Simulation summary

We ran DFT-HSE06 on Li [I4/mmm] and found that its calculated E_gap is 0.0 eV. In the lab, Li (phase not stated) shows a band gap of 0 eV (a metal, no gap).
We ran DFT-r2SCAN on Ti6CoPt [#139] (-2% biaxial strain in the (001) plane) and found that its calculated E_gap is 0.0 eV.
When Ca5B3O9F [#8] is calculated with DFT-PBEsol, the volume per atom is 12 Å^3/atom. Measurements on it find a volume of 12.59 Å³/atom (diffraction).
We ran DFT-HSE06 on CrBi4Te7 [C2/m] and found that its maximum atom-resolved spin moment is 3.765 μB.
When SrPb2Te3 [P-3m1] (on the lattice of SrCa2Te3) is calculated with HSE12s, the calculated E_gap is 1.6 eV.
We ran PET-MAD-S 1.6 (machine-learned potential) on Ba2TlSbO6 [#123] (P4/mmm order with 33% unlike pairs) and found that its configurational energy (Fm-3m ordering taken as zero) is 62.59 meV atom⁻¹.
When Fe6Cu3PdRu2 [#123] is calculated with DFT-PBEsol, the net magnetization is 1.1 μ_B/atom.
When Al3BAs4 [#8] is calculated with DFT-HSE06, the calculated minimum direct energy gap is 1.647 eV.
We ran DFT-PBEsol on rock-salt NpN and found that its net magnetization is 1.4 μ_B/atom. In experiments on it, the saturation moment per atom is 0.7 μB (NaCl type).
When NbTeSe [#164] is calculated with rVV10, the near-Fermi-level density of states (DOS, window half-width ≈ 0.4 eV) is 0.636 states/eV per atom, the GH is 21.98 GPa, the aggregate Young's modulus Y (VRH) is 55.50 GPa, the C11 is 102.1 GPa, the C12 is 25.49 GPa and the C13 is 19.69 GPa.
When Ba2TaO4 [I4/mmm] (+1.6% uniaxial strain along [001]) is calculated with DFT-r2SCAN, the average transverse strain is -0.352 %.
When Fe4PtPd [#216] is calculated with DFT-PBEsol, the near-Fermi-level density of states (DOS, window half-width ≈ 0.2 eV) is 0.734 states/eV per atom, the near-EF spin polarization is -5.90 %, the GH is 99.52 GPa, the aggregate Young's modulus Y (VRH) is 258.3 GPa, the C11 is 321.1 GPa and the C12 is 158.9 GPa.